Simulation summary

BiNiSc2O6 in R3 by r2SCAN+U shifted to the HSE06 gap -> long-wavelength refractive index 2.59, electronic contribution to the dielectric constant 6.73, refractive index at 589 nm 2.69, birefringence in the long-wavelength limit 0.241, birefringence value (Δn) at λ = 589 nm 0.581, optical absorption edge at 1 μm⁻¹ (direct transitions only) 1.21 eV
Sc8As3SeS4 in R-3m by DFT (r2SCAN) -> L* value 56, CIELAB a* -4, CIELAB b* -3, CIELAB chroma C* 5
Ca2TeAt2 in P-3m1 by r2SCAN+rVV10 -> average atomic basin volume of calcium from Bader analysis 14.9 Å^3, average atomic basin volume of tellurium from Bader analysis 49.9 Å^3, average atomic basin volume of astatine from Bader analysis 56.2 Å^3
La3Mo2O10 in P1 by r2SCAN+U -> effective mass of holes at 25° to the ac-plane normal 4.1 m0, m_h* (45° from a) 44 m0
YScInAl in P4mm by DFT (r2SCAN) -> Y 4d partial density of states at the Fermi level per eV per Y atom 0.63, Sc 3d partial density of states at the Fermi level per eV per Sc atom 0.64, In 5s partial density of states at the Fermi level per eV per In atom 0.040, In 5p partial density of states at the Fermi level per eV per In atom 0.17, Al 3p partial density of states at the Fermi level per eV per Al atom 0.13
La2MgRh3As4 in P-4m2 by DFT (r2SCAN) -> optical reflectivity R at 450 nm 41 %, optical reflectivity R at 550 nm 38 %, optical reflectivity R at 633 nm 39 %, optical reflectivity R at 650 nm 39 %
Hf2(AsO4)2(SO4) in Cc by DFT (r2SCAN) -> energy above hull (E_hull) 0.0 meV atom⁻¹, E_coh per atom 5.51 eV/atom, density 4.39 g/cc, spin-orbit-corrected formation energy per atom -2.241 eV/atom
NaSi in C2/c by DFT (r2SCAN) -> atomic volume 23.7 Å³/atom; vs expt.: volume 24.23 Å³/atom (293 K, diffraction)
Tl6CdF8 in R-3 by DFT (r2SCAN) -> m_e* 1.10 m0
Ni15InAl4 in P4/mmm by DFT (r2SCAN) -> DOS(E_F) 0.54 per eV per atom
Sr3Al2ZrO9 in P-3m1 by DFT (r2SCAN) -> minimum aluminum–oxygen bond distance d_min 1.87 Å, minimum zirconium–oxygen bond distance d_min 2.06 Å, minimum strontium–oxygen bond distance d_min 2.72 Å
La2RuCuN in P4/mmm by DFT (r2SCAN) -> bulk modulus 104 GPa
La2In3 in Fdd2 by DFT (r2SCAN) -> L* value 77, CIELAB a* 1, CIELAB b* 0.00, CIELAB chroma C* 2
CdGe2O5 in P-1 by DFT (r2SCAN) -> oxygen 2p occupation number per atom 5.1, centre of gravity of the occupied O 2p states with respect to the top of the valence band -2.74 eV
MgSnSiO5 in C2/c by hybrid DFT (HSE06) -> calculated smallest direct gap 4.84 eV, calculated fundamental gap including spin–orbit effects 4.84 eV, calculated min. direct gap (incl. SOC) 4.84 eV
pyrochlore Pr2Ru2O7 by DFT (r2SCAN) -> maximum atomic-sphere spin moment excluding 4f moments 1.18 μ_B, total energy of the lowest non-AM ordering minus that of the lowest AM ordering -0.4 meV per magnetic atom
Sr5AgO6 in C2/m by DFT (r2SCAN) -> calculated smallest direct gap 0.62 eV
InGaTe3 in P21/c by hybrid DFT (HSE06) -> calculated smallest direct gap 1.20 eV, calculated fundamental gap including spin–orbit effects 0.98 eV, calculated min. direct gap (incl. SOC) 0.98 eV
YCo2 in P6/mmm by DFT (r2SCAN) -> calculated band gap 0.00 eV; vs expt.: YCo2 (Fd-3m): band gap 0 eV (a metal, no gap)
PrAuSn in P63mc by DFT (r2SCAN) -> reflection dip wavelength λ_dip 390 nm, reflectivity at the dip wavelength 44 %
C16H8F3NS3 in P-1 by r2SCAN+rVV10 -> m_e* 4.50 m0
CrMnPt2 in Pmmm by DFT (r2SCAN) -> atomic volume 14.5 Å³/atom
NiFeTeO6 in P42nm by r2SCAN+U -> energy above hull (E_hull) 49 meV atom⁻¹, density 5.92 g/cc, spin-orbit-corrected formation energy per atom -1.250 eV/atom
RhIr2 in P4/mmm by DFT (r2SCAN) -> bare intraband plasma frequency ħω_p 9.42 eV, lowest principal unscreened plasma frequency 8.87 eV, LSPR quality factor −ε′/ε″ (λ = 633 nm) 0.71, α_s (opaque sample) 19 %, luminous transmittance of a 10 nm thick film 8 %, hyperbolic spectral bandwidth Δ(ħω) 0.00 eV
Mg3Ga2Sn in P4/mmm by DFT (r2SCAN) (remark: metallic, and in good metals electrons carry most of the heat) -> K/G 3.10, longitudinal sound velocity v_L 4.07 km/s, transverse elastic wave velocity v_t 1.93 km/s, mean sound velocity v_m 2.17 km/s, Debye characteristic temperature 237 K, amorphous limit of the lattice thermal conductivity 0.59 W/(m K)
TaNb2Se4 in C2/m by hybrid DFT (HSE06) -> calculated band gap 0.00 eV
C17H13NO in P-1 by r2SCAN+rVV10 -> average net Bader charge per C atom 0.10 e, average net Bader charge per H atom 0.06 e, average net Bader charge per O atom -1.19 e, average net Bader charge per N atom -1.28 e
HfPd2Au4 in C2/m by DFT (r2SCAN) -> enthalpy of formation -0.45 eV/atom
LiBaEuO3 in Cmcm by DFT (r2SCAN) -> m_h* along c 1.0 m0, hole effective mass along the a axis 2.4 m0, hole effective mass along [010] 37 m0
Au5Ge2 in C2/c by DFT (r2SCAN) -> minimum gold–germanium bond distance d_min 2.53 Å
Ag3(PO4)2 in P1 by DFT (r2SCAN) -> 45 component of the elastic stiffness tensor in Voigt notation -1.8 GPa, 46 component of the elastic stiffness tensor in Voigt notation -3.0 GPa, 56 component of the elastic stiffness tensor in Voigt notation -4.4 GPa
K5SbO4F2 in Amm2 by r2SCAN + SOC -> electronic band gap at the r2SCAN+SOC level 3.69 eV